Computed values

At the optB88-vdW level, a neutral boron interstitial (B_{i}) in RaB2SnO6 [R-3] (40-atom supercell) shows a M_tot per cell of 1 μB and a largest single-site spin moment (m_max) of 0.386 μB.
According to HSE06, CuPd7Ag10 [P1] (distant pair) (remark: doubtful: it includes the strain energy of another functional's geometry) has a pair binding energy (negative = bound) of 0.105 eV.
According to PET-MAD-S 1.6 (machine-learned potential), a zinc dopant on a mercury site (Zn_{Hg}) (site 1 of 4) in MgCd3Hg4Te8 [Pm] (sublattice concentration 1/8) has a substitution energy of -0.7 eV.
At the HSE06 level, the (101) surface plane of Sr2PdGa10 [I4/mmm] (slab thickness = 12.9 Å) shows a computed energy band gap of 0.0 eV.
At the r2SCAN+SOC level, the (101) surface of Y5CuGa4 [P4/mmm] (6.8 Å film) (remark: doubtful: it includes the strain energy of another functional's geometry) shows a surface energy σ of 1.3 J m⁻².
According to LDA (VWN), the (110) surface plane of NbRu2Fe [P4/mmm] (slab thickness = 11.0 Å) has a net magnetic moment μ of 0.9 μB/atom.
According to r2SCAN, NaAlSe2 [I-42d] has a volume per atom of 26 Å3/atom. Experimentally, NaAlSe2 (C2/c) has a volume of 24.88 Å³/atom (diffraction).
At the HSE06 level, CdHgZn2Se4 [Pmm2] shows a computed maximum bandgap in the neighbourhood of the Fermi energy of 1.296 eV and a computed energy gap between occupied and unoccupied states of 1.296 eV.
According to r2SCAN, BaSrHf2O6 [Pm] has a volume per atom of 21 Å3/atom.
At the SCAN+rVV10 level, the neutral yttrium vacancy (V_{Y}) in YFe2GeP [I4mm] (25-atom supercell) (remark: doubtful: the average over energy may be far from the value at the Fermi level itself, and can even change the other way) shows a N(E) within ~0.4 eV of E_F of 0.703 states/eV per atom.
According to vdW-DF3-opt1, a free-standing 2D crystal of MoSeTe [P6_3mc] (number of layers: 1) (remark: doubtful) has an E_vac − E_CBM of 4.4 eV.
At the HSE12s level, a sheet of TlCuSe [P4/nmm] (2 layers) shows a computed smallest direct gap of 1.437 eV.
At the HSEsol level, Hf2Mo3Si4 [P2_1/c] shows a N(E) within ~0.4 eV of E_F of 0.438 states/eV per atom.
According to r2SCAN, the (110) surface plane of Sc5Ru4Rh [P4/mmm] (slab thickness = 9.0 Å) has a work function Φ of 4.0 eV.
According to rVV10, a chlorine dopant on a sulfur site (Cl_{S}) (site 2 of 5) in Nb2W2S5Se3 [Pm] (sublattice concentration 1/10) has a N(E) within ~0.4 eV of E_F of 0.463 states/eV per atom.
At the HSE06 level, a sulfur dopant on an oxygen site (S_{O}) (next to 2 Cu) in YCuO3 [Pbcm] (sublattice concentration 1/24) shows a lattice parameter a of 3.722 angstrom, a b-axis lattice constant of 12.54 angstrom, a c lattice constant of 5.303 angstrom, a mean distance between the dopant and its 2 nearest neighbours of 2.143 angstrom and a relative change in volume per atom of 2.921 %.
At the TASK level, a free-standing 2D crystal of Sn3Ge2S2Se8 [Cm] (2 layers thick) (remark: doubtful) shows an E_vac − E_CBM of 5.3 eV.
At the r2SCAN+rVV10 level, a phosphorus dopant on an oxygen site (P_{O}) in α-TeO2 [P4_12_12] (dopant: P, 6.25%) shows a M_tot per cell of 1 μB and a largest single-site spin moment (m_max) of 0.474 μB.
At the r2SCAN+D3(BJ) level, VO3 [C2/m] shows a lattice parameter a of 11.61 angstrom, a b-axis lattice constant of 3.590 angstrom, a c lattice constant of 10.62 angstrom and a conventional-cell β of 93.91 deg.
At the PBEsol+D3 level, Ba substituting for Rb in RbK2Bi [Fm-3m] (1 in 8) (remark: doubtful) shows a M_tot per cell of 0.000 μB and a largest single-site spin moment (m_max) of 0.000 μB.
According to PBEsol, the neutral arsenic vacancy (V_{As}) in La8As3P3N [R-3m] (30-atom cell, μ_i = μ_i(pure element)) (remark: doubtful: this method may have relaxed the cell to another structure than the given one) has a defect formation enthalpy ΔH_f of 3.2 eV.
According to r2SCAN+SOC, the (10-10) surface plane of Hf6PtSe2 [P-62m] (slab thickness = 12.8 Å) (remark: doubtful: it includes the strain energy of another functional's geometry) has a surface energy σ of 1.2 J m⁻².
At the HSE06 level, a slab model of the (11-20) surface of MgCuAs (~8 Å thick, indexed on the ordered crystal's axes, outermost Mg replaced by Cd) shows a computed smallest direct gap of 0.707 eV.
According to HSE06, a sodium dopant on an indium site (Na_{In}) in chalcopyrite CuInS2 [I-42d] (sublattice concentration 1/10) has a computed maximum bandgap in the neighbourhood of the Fermi energy of 1.276 eV and a computed energy gap between occupied and unoccupied states of 0.000 eV. Experimentally, undoped CuInS2 (I-42d) has a band gap of 1.5 eV (optical absorption and thermoreflectance).
According to LDA, a silver dopant on a cadmium site (Ag_{Cd}) in BaCaCdSb2 [Cmc2_1] (sublattice concentration 1/6) (remark: doubtful: it includes the strain energy of another functional's geometry) has a substitution energy of 0.5 eV.
At the r2SCAN level, Cs3AlGa2Bi3H3 [R3] shows a volume per atom of 30 Å3/atom.
At the PBEsol level, Ba4Sr2N3H3 [C2/m] shows a static dielectric constant of 20.
According to PBEsol, AsAgSe2 [R-3m] has a volume per atom of 21 Å3/atom. Measurements on it find a volume of 22.54 Å³/atom (diffraction).
At the r2SCAN level, Au2InSn3 [P-6m2] shows a N(E) within ~0.4 eV of E_F of 0.434 states/eV per atom.
According to r2SCAN, a sulfur dopant on an oxygen site (S_{O}) (next to 3 Ni) in Ni3Zn2O8 [C2/m] (dopant: S, 12.5%) has a M_tot per cell of 2 μB and a largest single-site spin moment (m_max) of 0.704 μB.
At the HSE06 level, Sr2PtNSb [P4/mmm] shows a N(E) within ~0.4 eV of E_F of 0.200 states/eV per atom.
According to HSE06, ScHf2Si2 [P4/mbm] has a N(E) within ~0.4 eV of E_F of 0.603 states/eV per atom.